Calculated properties

α-CsCl, +1.5% biaxial strain in (001), no Poisson relaxation
functional: hybrid DFT (HSE06)
calculated band-gap energy: 6.50 eV
lab value: unstrained CsCl (Pm-3m): band gap = 8.3 eV

ScAl3C3 (scandium aluminum carbide) (space group P63/mmc)
functional: DFT (r2SCAN)
remark: without LO-TO splitting
maximum zone-center phonon frequency (no LO-TO splitting): 836 cm-1

CuAl2O2S2 (space group Imma), +1.5% uniaxial strain along [010]
functional: SevenNet-l3i5 (machine-learned potential)
total energy per atom referenced to zero strain: 0.723 meV/atom
uniaxial stress (+ tensile, − compressive): 1.188 GPa

Ag3In3N2Bi2 (space group P4mm)
functional: DFT (PBE)
formation energy from the elements: 0.39 eV per atom

Mo2GeC (space group P3m1)
functional: DFT (LDA)
atomic volume: 14.4 Å3/atom

TiNbSi4 (titanium niobium silicide) (space group F222), (001) biaxial strain, ε = -2.25%
functional: DFT (PBEsol)
largest Ti–ligand distance in the first coordination shell: 3.179 Å
strain component in the direction normal to (001): 0.845 %

Ta6NbC7 (space group Immm)
functional: DFT (LDA)
calculated band-gap energy: 0.00 eV

Y3AlN4 (space group R-3m)
functional: DFT (r2SCAN)
calculated E_g^dir: 1.603 eV

HfWCSi (space group R3m), +2% uniaxial strain along [1-100]
functional: DFT (PBEsol)
length of lattice vector a: 3.237 Å
unit-cell edge length c: 18.85 Å
mass per unit volume: 11.86 g/cm3
avg. NN distance r_NN: 2.276 Å
shortest Si–X distance (X in the first shell): 2.601 Å
largest Si–ligand distance in the first coordination shell: 2.838 Å

PtNi3Ge2Si2 (space group Pm)
functional: DFT (PBEsol)
atomic volume: 13.3 Å3/atom

Ti3Co3Si2Ge (space group P-6), (0001) biaxial strain, ε = -2%
functional: DFT (PBE)
atomic volume: 12.9 Å3/atom

SrCaHfRuO6 (space group F-43m)
functional: DFT (PBE)
formation energy from the elements: -2.55 eV per atom